r2SCAN run on tetragonal Fr₃LaF₆ (space group #87) finished: me* = 0.42 m_0
PBEsol run on tetragonal Mg₂HfZrRh₄ (space group #123) finished: enthalpy of formation = -0.79 eV per atom
SevenNet-l3i5+D3(BJ) (machine-learned potential) run on rhombohedral LaFClI (space group #160) finished: frequency of the lowest Γ-point optical mode (negative values denote imaginary frequencies) = 69.47 cm^-1
PBEsol run on monoclinic TaNbSi₃As (space group #8), lattice fixed to that of TaNbAsP₃ finished: frequency of the lowest Γ-point optical mode (negative values denote imaginary frequencies) = 72.87 cm^-1
PBEsol run on cubic MnGa (space group #221) finished: theoretical band gap = 0.00 eV
r²SCAN+D3(BJ) run on orthorhombic Sb₂Se₃ (space group #62), (010) in-plane biaxial strain of -3% (remark: without LO-TO splitting) finished: maximum zone-center phonon frequency (no LO-TO splitting) = 228 cm^-1; vs measured: unstrained Sb2Se3 (orthorhombic Pbnm, Pnma): highest zone-centre phonon = 213.3 cm⁻¹ (single crystal, Raman spectroscopy)
vdW-DF-C09 run on orthorhombic TiPdAg₂ (space group #59) (remark: doubtful: it includes the strain energy of another functional's geometry) finished: enthalpy of formation = -0.22 eV per atom
TPSS run on cubic TaIrSi (space group #216), (001) in-plane biaxial strain of -2.25% finished: elastic strain energy = 14.76 meV per atom, mean in-plane stress (negative in compression) = -6.085 GPa
PBEsol run on TaW2Nb (space group F-43m) finished: D_calc = 16.18 g cm⁻³, avg. NN distance rNN = 2.776 Å, unit-cell parameter a = 6.410 Å, avg. NN distance at the Nb site (8 neighbors) = 2.776 Å
HSE03 run on PdAl2 (space group Fm-3m) finished: theoretical band gap = 0.00 eV
MS1 run on 2H-Si₀.₅Ge₀.₅, (0001) in-plane biaxial strain of +2.4% finished: volume per atom = 22.2 Å³/atom
LDA run on ScAgGa (space group P-6m2) finished: frequency of the lowest Γ-point optical mode (negative values denote imaginary frequencies) = 95.40 cm^-1
r2SCAN run on monoclinic K₂Lu₄TaNbO₁₂ (space group #8) finished: volume per atom = 13.4 Å³/atom
HSE06+D3(BJ) run on trigonal HfZrSe₃Te (space group #156) finished: volume per atom = 24.8 Å³/atom
HSE06 run on trigonal Nb₂Ru (space group #164), at 2 gigapascals (remark: without LO-TO splitting) finished: maximum zone-center phonon frequency (no LO-TO splitting) = 259 cm^-1
PBEsol run on hexagonal Sc₃LiIn₃Si₂ (space group #189) finished: near-Fermi-level density of states (DOS, window half-width ≈ 0.2 eV) = 0.481 states/eV per atom, polycrystalline shear modulus in the Voigt-Reuss-Hill approximation = 27.50 GPa, isotropic Young's modulus in the Voigt–Reuss–Hill (VRH) scheme = 73.73 GPa, elastic modulus C11 = 124.7 GPa, elastic modulus C12 = 39.44 GPa, elastic modulus C13 = 74.69 GPa
AM05 run on orthorhombic Li₂SrGeSe₂S₂ (space group #42) finished: enthalpy of formation = -1.16 eV per atom
r2SCAN run on rhombohedral Pb₅S₂Se₂Te (space group #160) finished: volume per atom = 29.3 Å³/atom
r²SCAN+rVV10 run on ZrV2S2Se4 (space group C2) finished: theoretical band gap = 0.00 eV
PET-MAD-S 1.6 (machine-learned potential) run on orthorhombic Mg₂CdZnTe₄ (space group #25) finished: polycrystalline shear modulus in the Voigt-Reuss-Hill approximation = 14.83 GPa, isotropic Young's modulus in the Voigt–Reuss–Hill (VRH) scheme = 39.41 GPa, highest zone-center phonon frequency of the computed cell = 265.4 cm^-1, mixing enthalpy with respect to Pmm2 Cd₃ZnTe₄ and Pmm2 Mg₃ZnTe₄ = -2.458 meV per atom, polycrystalline Poisson's ratio ν (Hill average) = 0.329, isotropic aggregate VP = 3.523 km/s
PET-OMAD-S (machine-learned potential) run on tetragonal AlBP₂ (space group #115), (001) in-plane biaxial strain of -0.5% finished: κl,avg (300 K) = 96.96 W/(m K), lattice thermal conductivity κ⊥ (normal to c) at 300 K = 105.6 W/(m K), lattice thermal conductivity parallel to c (300 K) = 79.70 W/(m K), lattice thermal conductivity (κxx + κyy + κzz)/3 at 300 K with one isotope per element = 98.36 W/(m K)
HSE06 run on cubic LiMgHgSb (space group #216) finished: volume per atom = 21.9 Å³/atom
HSE06 run on L12 MnNi₃ finished: net spin moment = 1.46 μ_B/atom; vs measured: saturation moment per atom = 1.02 μB (atomically ordered)
LDA run on cubic MgGa₃O (space group #221) finished: frequency of the lowest Γ-point optical mode (negative values denote imaginary frequencies) = -173.0 cm^-1
HSEsol+SOC run on hexagonal La₂LiCuSi₂ (space group #187) finished: near-Fermi-level density of states (DOS, window half-width ≈ 0.2 eV) = 0.140 states/eV per atom
PBEsol run on hexagonal Nb₂PtAl₃ (space group #194), lattice fixed to that of Nb₂NiAl₃ finished: near-Fermi-level density of states (DOS, window half-width ≈ 0.4 eV) = 0.381 states/eV per atom
r2SCAN run on orthorhombic SnPtSe₄ (space group #74) finished: volume per atom = 25.6 Å³/atom
r²SCAN+rVV10 run on hexagonal GeSe₂ (space group #186) (remark: without LO-TO splitting) finished: maximum zone-center phonon frequency (no LO-TO splitting) = 301 cm^-1
vdW-DF3-opt1 run on tetragonal Ca₂InGaN₂ (space group #99), at 6 gigapascals finished: near-Fermi-level density of states (DOS, window half-width ≈ 0.2 eV) = 0.137 states/eV per atom
vdW-DF3-opt2 run on trigonal SrLi₂S₂ (space group #164) finished: elastic modulus C13 = 27.34 GPa, elastic modulus C33 = 94.98 GPa, elastic modulus C44 = 36.77 GPa, polycrystalline Poisson's ratio ν (Hill average) = 0.209, isotropic aggregate VP = 5.743 km/s, polycrystalline shear wave velocity = 3.484 km/s
rev-vdW-DF2 run on CsReCl6 (space group R-3) finished: near-Fermi-level density of states (DOS, window half-width ≈ 0.2 eV) = 0.638 states/eV per atom, DOS spin polarization near EF = 99.99 %, highest spin moment of any atom = 1.522 Bohr magnetons
optPBE-vdW run on cubic MgPtCuPb (space group #216) finished: theoretical band gap = 0.00 eV